DFT results

La₄AuCl₃ (space group I4/mmm), neutral Cl vacancy defect (VCl), Cl-rich
functional: r²SCAN+rVV10
formation energy: 4.19 eV

Sc3WO7 (space group C2221)
functional: r2SCAN meta-GGA
formation enthalpy: -3.26 eV per atom

In₃CrO₆ (space group Ia3̄)
functional: r²SCAN+U+rVV10
compression modulus: 184 GPa

calcium metagermanate wollastonite (space group P1̄)
functional: a hybrid's calculation of manganese's light (HSE06 ΔSCF on r²SCAN+U's structure, scaled to measurement)
Mn²⁺ emission energy: 1.99 eV

Hg2CdSe2S (space group Cmc21)
functional: r2SCAN meta-GGA
calculated electronic band gap: 0.11 eV

Mg₂CdO₃ (space group P3̄m1)
functional: r2SCAN meta-GGA
net magnetization: 0.00 μB per atom

La2BiO2 (space group I4/mmm), (101) surface
functional: r2SCAN meta-GGA
E_vac − E_F: 3.57 eV

Fe₂Co₃Ga (space group P3̄m1)
functional: r2SCAN meta-GGA
compression modulus: 209 GPa

ZrCoGa (space group P6̄2m)
functional: r²SCAN+rVV10
shear modulus μ: 75 GPa
tensile modulus: 192 GPa

Gd₂Mo₃O₁₂ (gadolinium molybdate) (space group Pba2), neutral Mo vacancy defect (VMo), Mo-rich
functional: r2SCAN meta-GGA
formation energy: 11.65 eV

Mg₂AsN₃ (space group Cmc2₁), F in an interstitial position (Fᵢ)
functional: the study of a defect in DD-RSH-CAM (with r²SCAN's lattice and size correction)
DD-RSH-CAM donor transition level below the conduction band minimum: 3.78 eV
defect acceptor ionization energy E_A − E_V from DD-RSH-CAM: 1.90 eV
DD-RSH-CAM depth of the defect's deepest level from the nearer band edge: 1.90 eV

Sr₃CaHf₄O₁₂ (space group Pm)
functional: an optimally tuned hybrid (PBE-based, with a spin-orbit correction)
calculated E_g^dir − E_g (optimally tuned hybrid): 0.00 eV